Simulation summary

At the DFT (PBEsol) level, tetragonal Ba1 Mn1 Sb2 in I4/mmm (under an applied pressure of 2 GPa) shows a volume per atom of 27.7 Å3/atom. In the lab, Ba1 Mn1 Sb2 (I4/mmm) at ambient pressure shows a volume of 31.22 Å³/atom (diffraction). According to DFT (PBEsol), trigonal Ca1 H12 I2 O6 in P321 has a volume per atom of 11.7 Å3/atom. At the DFT (PBE) level, monoclinic Al1 O3 Sc1 in C2/m (biaxial ε_∥ = +1.6%, (001) plane) shows a volume per atom of 11.8 Å3/atom. As measured, unstrained Al1 O3 Sc1 (Pnma) has a volume of 9.30 Å³/atom (283 K, diffraction). At the SevenNet-0 (machine-learned potential) level, C15 TiCo2 (+1.5% axial strain in the [001] direction) shows a volume per atom of 12.3 Å3/atom. As measured, unstrained TiCo2 (Fd-3m) has a volume of 12.55 Å³/atom (diffraction). According to PET-OMAD-S (machine-learned potential), trigonal N2 Ta1 V1 in P3m1 has a volume per atom of 11.6 Å3/atom. At the DFT (PBEsol) level, β-MoSi2 in P6222 (+1.6% axial strain in the [1-100] direction) shows a volume per atom of 13.4 Å3/atom. As measured, unstrained MoSi2 (I4/mmm) has a volume of 13.42 Å³/atom (diffraction). According to optB88-vdW, hexagonal ordered In0.5Ga0.5Se in P-6m2 has a volume per atom of 28.0 Å3/atom. At the rev-vdW-DF2 level, monoclinic Pb1 S1 Si2 in Cm (under an applied pressure of 1.5 GPa) shows a volume per atom of 21.8 Å3/atom. According to SevenNet-l3i5 (machine-learned potential), trigonal Fe1 Ni2 O3 in P-3m1 (biaxial ε_∥ = -0.8%, (10-10) plane) (remark: not the ground state) has a volume per atom of 9.7 Å3/atom. At the DFT (PBE) level, monoclinic Fe1 Ni1 in C2/m (+1.5% axial strain in the [010] direction) shows a volume per atom of 11.4 Å3/atom. Experiment gives unstrained Fe1 Ni1 (P4/mmm) a volume of 11.49 Å³/atom (diffraction). At the PET-OMAD-S+D3(BJ) (machine-learned potential) level, trigonal Ge1 N2 Zn1 in P3m1 shows a volume per atom of 11.3 Å3/atom. When Ge1 N2 Zn1 (Pna21) is measured, the volume is 11.40 Å³/atom (diffraction). According to DFT (PBE), tetragonal Cd2 Mg1 Se4 Zn1 in I-4 (biaxial ε_∥ = +2.4%, (001) plane) has a volume per atom of 27.8 Å3/atom.